DFT results

According to vdW-DF, TiRu3Al2 (space group Cmmm) has a calculated band gap E$_{g}$ of 0.0 eV. According to HSE06+D3, a sheet of LaFI$_{2}$ (two layers, parallel, I over La) has a calculated band gap E$_{g}$ of 3.8 eV. At the r2SCAN level, Ti$_{2}$Zn$_{3}$Rh$_{3}$ (space group R$\bar{3}$m, #166) (1 + 1 superlattice) shows a calculated band gap E$_{g}$ of 0.0 eV. According to HISS, a sheet of GeP has a calculated band gap E$_{g}$ of 2.3 eV. At the r2SCAN level, ZrCr$_{2}$Se (space group Cmcm, #63) (remark: not the ground state; doubtful) shows a calculated band gap E$_{g}$ of 0.0 eV. At the OFR2 level, Y2CrFeIn (space group Pmmm) (1 + 1 superlattice) shows a calculated band gap E$_{g}$ of 0.0 eV. According to HSE06, Ru2SiGe (space group Fm-3m) (1 + 1 superlattice) has a calculated band gap E$_{g}$ of 0.0 eV. Experiment gives RuSi0.5Ge0.5 (alloy, P213) a band gap of 0.2 eV (electrical transport). At the HSE06 level, Cr3Ge (space group P63/mmc) shows a calculated band gap E$_{g}$ of 0.0 eV. When Cr3Ge (A15, Pm-3n) is measured, the band gap is 0 eV (a metal, no gap). At the sX-LDA level, AlAs (space group P4$_{2}$/mnm, #136) shows a calculated band gap E$_{g}$ of 1.7 eV. In experiments on AlAs (F-43m), the band gap is 2.16 eV (approximate). At the HSE06 level, Nb6AlSb (space group F4132) (2 + 2 superlattice) shows a calculated band gap E$_{g}$ of 0.0 eV. At the r2SCAN level, SiGeO$_{4}$ (space group P222$_{1}$, #17) (2 + 2 superlattice) shows a calculated band gap E$_{g}$ of 5.2 eV. According to HSE06, CoIrAl2 (space group P4/mmm) (2 + 2 superlattice) has a calculated band gap E$_{g}$ of 0.0 eV. According to HSE06, ZnPbBi$_{2}$ (space group P4/mmm, #123) has a calculated band gap E$_{g}$ of 0.0 eV. At the PBEsol+D3 level, Cd$_{2}$MgSe$_{2}$Te (space group Imm2, #44) shows a calculated band gap E$_{g}$ of 1.2 eV. According to TM, HfTiPd$_{2}$Ni$_{2}$Al$_{2}$ (space group Pmn2$_{1}$, #31) (2 + 2 superlattice) has a calculated band gap E$_{g}$ of 0.0 eV. At the optPBE-vdW level, BaNiPdGa (space group P21/m) (2 + 2 superlattice) shows a calculated band gap E$_{g}$ of 0.0 eV.